Calculated properties

With rVV10, we obtain for beta-PbO [Pbcm] a volume of 20 Å³/atom. Experimentally, it has a volume of 19.30 Å³/atom (diffraction).
With r2SCAN+rVV10, we obtain for VNi [P2/m] a volume of 12 Å³/atom.
Calculations on orthorhombic Zn2BeSeTe2 [Imm2] with r2SCAN+D3(BJ)+SOC yield a volume of 24 Å³/atom.
With DFT (r2SCAN), we obtain for tetragonal ordered Sr0.75Ca0.25S [P4/mmm] a volume of 27 Å³/atom.